Calculated properties

Within DFT (PBEsol), indium(II) telluride (InTe) (I4/mcm) is found to have a formation energy of -0.25 eV/atom. Measurements on it find a formation enthalpy of -71.2 kJ/mol (298.15 K, direct synthesis in a calorimetric bomb).
A neutral O vacancy defect (site 1 of 6) in ScLuLa₂O₆ (Pm) (30 atoms/cell) was studied in HSEsol, where its calculated widest gap near the Fermi level equals 3.319 eV and its calculated gap between filled and empty levels equals 1.387 eV.
Within HSE06@PBE, HgMgTe₂ (R3m) is found to have a calculated widest gap near the Fermi level of 1.052 eV and a calculated gap between filled and empty levels of 1.052 eV.
Within DFT (LDA), the WZ indium monoarsenide (10-10) surface (15.1 Å thick layer) is found to have a calculated smallest direct gap of 0.250 eV. Experimentally, InAs (wurtzite, P63mc) has a band gap of 0.48 eV (nanostructure, 10 K, polarized photocurrent spectroscopy).
Within DFT (LDA), 2H-WSSe (P6₃mc) is found to have a volume of 18.3 Å³/atom.
Al₄GaInN₆ (R3) was studied in DFT (r2SCAN), where its calculated band gap equals 2.97 eV.
A (0001) film of Pb3Sn (about 11 Å thick, with Cu for the outermost Pb) was studied in DFT (PBEsol), where its mean distance to the nearest neighbour equals 2.683 Å, its height between the outermost atoms equals 7.901 Å and its distance from a replaced site to the nearest atom of the rest of the film equals 2.598 Å.
Neutral antisite Ti on the Hf sublattice in TiHfS₂Se₂ (P2/m) (24 atoms/cell) was studied in DFT (LDA), where its density of states within about 0.4 eV of the Fermi level equals 0.223 states/eV per atom.
An In atom occupying a Cu lattice site (8-fold site) in Cu₂SeTe (Pmm2) (site fraction 1/16) was studied in DFT (r2SCAN) (remark: doubtful: it includes the strain energy of another functional's geometry), where its substitution energy equals -0.71 eV.
Within hybrid DFT (HSE06), galena (lead monosulfide) (Fm-3m) is found to have a calculated band gap of 0.72 eV. Experiment gives PbS (Fm-3m) a band gap of 0.42 eV (NaCl type, 300 K, direct).
A neutral Ba vacancy defect in SnZrBa₂O₆ (P4/mmm) (30 atoms/cell) was studied in DFT (PBEsol), where its mean outward shift of the defect site's first shell of neighbours equals 0.102 Å and its largest shift of a host atom equals 0.140 Å.
Within DFT (PBEsol), the (110) facet of cadmium(II) telluride (CdTe) (6.9 Å thick layer) is found to have a surface energy of 0.29 J/m2.